orthorhombic SeO (space group Fmm2, orthorhombic)
functional: r²SCAN+rVV10
E_form: -0.2 eV per atom

monoclinic KV₃O₈ (space group P2₁/m, monoclinic)
functional: HSE
calculated min. direct gap: 3.35 eV
experimental value: smallest direct gap = 2.23 eV (powder, diffuse reflectance)

rhombohedral CaSiO₃ (space group R3̄, rhombohedral)
functional: r²SCAN
magnetic moment per atom: 0.0 μB per atom

monoclinic Ba₃O₂(O₂) (space group C2/m, monoclinic)
functional: r²SCAN
volume: 19 Å³ per atom

triclinic CuGa₂RhS₅ (space group P1, triclinic)
functional: r²SCAN
magnetic moment per atom: 0.0 μB per atom

tetragonal Cu₄WO₅ (space group P4/nmm, tetragonal)
functional: r²SCAN
calculated min. direct gap: 0.39 eV

monoclinic CaRuSb₂Te₆ (space group P2/m, monoclinic)
functional: r²SCAN
E_form: -0.5 eV per atom

orthorhombic MnMoTeO₆ (space group P2₁2₁2, orthorhombic)
functional: HSE
calculated min. direct gap: 3.32 eV
calculated band gap with SOC: 3.22 eV

triclinic Ga₂RuO₇ (space group P1, triclinic)
functional: r²SCAN+rVV10
magnetic moment per atom: 0.0 μB per atom

monoclinic YBiCo₂Se₅ (space group P2₁/m, monoclinic)
functional: r²SCAN+rVV10
largest atomic magnetic moment: 1.92 μ_B
saturation magnetisation μ_0M_s: 0.00 T
magnitude of the spin polarisation of the Fermi-level density of states: 0.00 %

Mg3O2(SeO3) (space group P-1)
functional: r²SCAN+rVV10
crystal density: 4.09 g/cc
formation energy ΔEcp relative to the most competing phases: 73 meV atom⁻¹
cohesive energy of the solid: 4.78 eV per atom

CaNiH3 (space group Pm-3m)
functional: r²SCAN
magnetic moment per atom: 0.0 μB per atom

triclinic FeTa₃O₆F₆ (space group P1̄, triclinic)
functional: r²SCAN+U+rVV10
crystal density: 6.21 g/cc

orthorhombic Li₅MgSbTe₂ (space group Imm2, orthorhombic)
functional: r²SCAN+rVV10
magnetic moment per atom: 0.0 μB per atom

orthorhombic GeS₂ (space group Fdd2, orthorhombic)
functional: the RPA on two polymorphs
random-phase approximation (RPA) correction to the energy with respect to the initial structure: 0.0 meV atom⁻¹
energy above the starting polymorph (RPA): 0.0 meV atom⁻¹

trigonal BiCu₃SnS₄ (space group P3, trigonal)
functional: r²SCAN+rVV10
crystal density: 5.68 g/cc
formation energy ΔEcp relative to the most competing phases: 43 meV atom⁻¹
cohesive energy of the solid: 3.76 eV per atom
Fermi-level density of states: 0.47 per eV per atom

Mn2NiSi3 (space group P212121)
functional: r²SCAN
modulus of rigidity: 101 GPa
Young's modulus of elasticity: 253 GPa

cubic CuCr₄VS₈ (space group F4̄3m, cubic)
functional: r²SCAN
magnetic moment per atom: 1.0 μB per atom

MoFe2Ru3 (space group R-3m), (02-21) surface
functional: r²SCAN
surface energy: 2.6 J/m^2

LaYIrO5 (space group C2/m)
functional: r²SCAN
volume: 14 Å³ per atom

Te4SO4 (space group P1), no spin
functional: r²SCAN+rVV10
volume: 20 Å³ per atom

tetragonal Ti₄ON₄ (space group I4/m, tetragonal)
functional: r²SCAN
volume: 10 Å³ per atom

triclinic RuPoBr₆ (space group P1̄, triclinic)
functional: r²SCAN+rVV10
remark: the magnetic order is undecided
largest atomic magnetic moment: 0.58 μ_B
saturation magnetisation μ_0M_s: 0.02 T
magnitude of the spin polarisation of the Fermi-level density of states: 99 %
energy of the lowest non-ferromagnetic order relative to the ferromagnetic state: 0.0 meV per magnetic atom

triclinic GeV₃OS₄ (space group P1̄, triclinic)
functional: r²SCAN+rVV10
largest atomic magnetic moment: 2.02 μ_B
saturation magnetisation μ_0M_s: 0.12 T
energy of the lowest non-ferromagnetic order relative to the ferromagnetic state: -106 meV per magnetic atom

tetragonal Pb₂ZrTiO₆ (space group I4mm, tetragonal)
functional: r²SCAN
E_form: -2.6 eV per atom

CoBe3 (space group Pm-3m)
functional: GGA-PBEsol
modulus of rigidity: 78 GPa
Young's modulus of elasticity: 204 GPa

monoclinic MgRu (space group P2₁, monoclinic)
functional: r²SCAN
E_form: -0.1 eV per atom

orthorhombic W₂MnB₄ (015) (space group Immm, orthorhombic)
functional: r²SCAN
surface energy: 2.1 J/m^2

ScAsO4 (space group I41/a)
functional: r²SCAN
calculated min. direct gap: 4.39 eV

NiTiB6N6F6 (space group P312)
functional: r²SCAN+rVV10
bulk modulus B0: 96 GPa

pyrochlore In₂Ge₂O₇
functional: r²SCAN
bulk modulus B0: 229 GPa

Li4O (space group R-3m)
functional: r²SCAN
crystal density: 1.24 g/cc
formation energy ΔEcp relative to the most competing phases: 156 meV atom⁻¹
cohesive energy of the solid: 2.86 eV per atom
Fermi-level density of states: 0.10 per eV per atom